Simulation summary

Cu3 O1 Zr3 (space group No. 227) by r2SCAN meta-GGA -> volume 14.8 Å³ per atom
Ga3 Mg2 Mn1 (space group No. 63) by r2SCAN meta-GGA -> largest atomic moment 3.18 μB, magnetisation 0.00 T, size of the spin polarisation at Fermi level 0.00 %, lead of parallel spins over the best other order -54 meV per magnetic atom
Ti2AlB2 (space group Cmmm) by r2SCAN meta-GGA -> density 4.23 g/cm³, energy above competing phases 24 meV/atom, cohesive energy 5.89 eV/atom, states at Fermi level 0.33 per eV per atom
Fe5Al8 (space group I-43m), (110) surface by RPBE -> adsorption energy of N by RPBE -0.96 eV
skutterudite Sn3Ir2Se3 (space group R-3), (31-42) surface by r2SCAN+rVV10 -> surface energy 1.27 J/m²
Ag1 Rh1 Te4(111) (space group No. 10) by r2SCAN+rVV10 -> surface energy 0.63 J/m²
Al2 Cd1 Ti1(212) (space group No. 123) by r2SCAN meta-GGA -> surface energy 1.46 J/m²
In1 Nb1 Rh2(110) (space group No. 139) by r2SCAN+rVV10 -> work function 4.40 eV
ordered Sr0.25Ca0.75O(01-18) (space group No. 166) by r2SCAN+rVV10 -> semilocal ionisation energy 4.24 eV, semilocal electron affinity 0.31 eV
As2 Ba1 O8 Zr1 (space group No. 12) by HSE06 hybrid DFT -> formation energy -2.30 eV per atom
Ge1 P4 Si1 Zn2 (space group No. 82) by r2SCAN meta-GGA -> shear modulus 57 GPa, Young's modulus 142 GPa
Mg5 Pd2 (space group No. 194) by r2SCAN meta-GGA -> magnetic moment 0.00 μB per atom
FeSi-type ZrSb(210) by r2SCAN meta-GGA -> work function 4.27 eV
As1 Sb1 Sn1 Zn1 (space group No. 9) by the study of doping limits (r2SCAN+rVV10, against HSE06's band edges) -> n-type doping limit below the conduction-band bottom -0.08 eV, p-type doping limit above the valence-band top -0.40 eV, lower doping limit -0.40 eV
Be1 Fe2 V1(331) (space group No. 225) by r2SCAN meta-GGA -> surface energy 2.53 J/m²
SrSiO3 (space group P-1) by r2SCAN+rVV10 -> bulk modulus 76 GPa; vs observed: SrSiO3 (Pm-3m): bulk modulus = 211 GPa (diamond-anvil cell P-V data)
Ca2Rh4PtB4 (space group Fmmm), (011) surface by r2SCAN meta-GGA -> work function 3.59 eV
Er4 Ge1 Te3 (space group No. 65) by r2SCAN+rVV10 (remark: 4f moments left out) -> magnetic moment 0.00 μB per atom
Hg2SnS2Br2 (space group P21/c) by r2SCAN+rVV10 -> volume 27.8 Å³ per atom
In3GaP4 (space group I-42m), (102) surface by RPBE -> adsorption energy of C by RPBE 3.91 eV
Ge2 Ni1 Rh1(110) (space group No. 26) by r2SCAN meta-GGA -> adsorption energy of H2O by r2SCAN -0.39 eV, adsorption energy of NH3 by r2SCAN -0.70 eV, adsorption energy of H2O less that of NH3 by r2SCAN 0.306 eV
Ba1 Bi2 O4 (space group No. 12) by G₀W₀@r2SCAN (with r2SCAN's spin-orbit coupling added) -> computed least direct gap by G0W0 with spin-orbit coupling 4.05 eV, computed excess of the least direct gap over the band gap by G0W0 with spin-orbit coupling 0.03 eV
Al1 Ba1 Pt2 (space group No. 194) by r2SCAN meta-GGA -> magnetic moment 0.00 μB per atom
Ag2 Lu2 Sn1(211) (space group No. 127) by r2SCAN meta-GGA -> surface energy 1.09 J/m²